CsNF6 (R-3m, rhombohedral)
functional: DFT (r2SCAN)
magnetization M: 0.00 μ_B/atom

Ba3GeTeS4 (Pnma, orthorhombic)
functional: HSEsol
magnetization M: 0.00 μ_B/atom

lithium vanadium fluoride LiV2F5 (I41/amd, tetragonal)
functional: a study of an altermagnet's splitting in HSE06 (with r2SCAN+U's k-mesh correction)
mean altermagnetic spin-splitting energy calculated with the HSE06 hybrid functional: 0.028 eV

K2CO3 (P-62m, hexagonal)
functional: DFT (r2SCAN)
theoretical bandgap energy: 3.96 eV

Li2MgSiO4 (I-4)
functional: DFT-PBEsol
atomic volume: 10.3 Å3/atom
experimental value: Li2MgSiO4 (P21/c): volume 10.51 Å³/atom (diffraction)

BaMg4GeSb2 (R-3m, rhombohedral)
functional: DFT (r2SCAN)
heat of formation: -0.72 eV atom⁻¹

Na2TiCl6 (R-3)
functional: hybrid DFT (HSE06)
theoretical min. direct gap: 3.47 eV

gadolinium uranium nitride GdUN2 (R-3m, rhombohedral)
functional: DFT (r2SCAN)
ρ: 11.66 g/cc
ΔE vs. competing phases: 11 meV/atom
energy of cohesion: 6.43 eV atom⁻¹
N(E_F): 0.40 per eV per atom

Li-Ba-Cd compound Li3BaCd6 (P6/mmm, hexagonal)
functional: DFT (r2SCAN)
atomic volume: 23.4 Å3/atom

cesium sodium aluminum chloride Cs2Na2Al3Cl13 (P1, triclinic)
functional: r2SCAN+rVV10
heat of formation: -2.06 eV atom⁻¹

KNi2TeO6 (P21)
functional: DFT-PBE
heat of formation: -1.06 eV atom⁻¹

1T-VTe2, double counting: fixed, kelvin: 600
functional: PBEsol+DMFT at 600 K with a fixed double counting
magnetic-ion character at the poorer band edge in DMFT, set to 0 if gapless or if a wide band determines the gap: 0.0 %